DFT results

compound, symmetry, functional, result, experiment
NH4SnI5, P-42m, DD-r²SCANH with spin-orbit coupling, calculated bandgap 2.35 eV, -
CsAuTe, P63/mmc, r²SCAN+rVV10, volumetric mass density 7.09 g/cm3; decomposition energy (negative if stable) 25 meV per atom; cohesive energy per atom 3.13 eV per atom; electronic DOS g(EF) 0.02 per eV per atom, -
yttrium thorium iron germanide YThFe4Ge4, P4/mmm, PBEsol, rigidity modulus 73 GPa; Young's modulus 189 GPa, -
LaOBr, P4/nmm, vdW-DF3-opt2, calculated Eg (direct) 3.59 eV, "band gap = 5.35 eV (powder, diffuse reflectance)"
cadmium manganese oxide CdMnO3, R-3, PBE, average volume per atom 11.6 Å³ per atom, -
FeBrCl2, Pnnm, r²SCAN+U+rVV10, volumetric mass density 3.75 g/cm3; decomposition energy (negative if stable) 52 meV per atom, -
tetragonal YLiO2, I41/amd, HSE06, calculated Eg (direct) 5.89 eV; volumetric mass density 4.17 g/cm3; decomposition energy (negative if stable) 33 meV per atom, YLiO2 (phase not stated): density = 4.12 g/cm³
sodium indium oxide Na5InO4, P-42m, r2SCAN, average volume per atom 14.7 Å³ per atom, -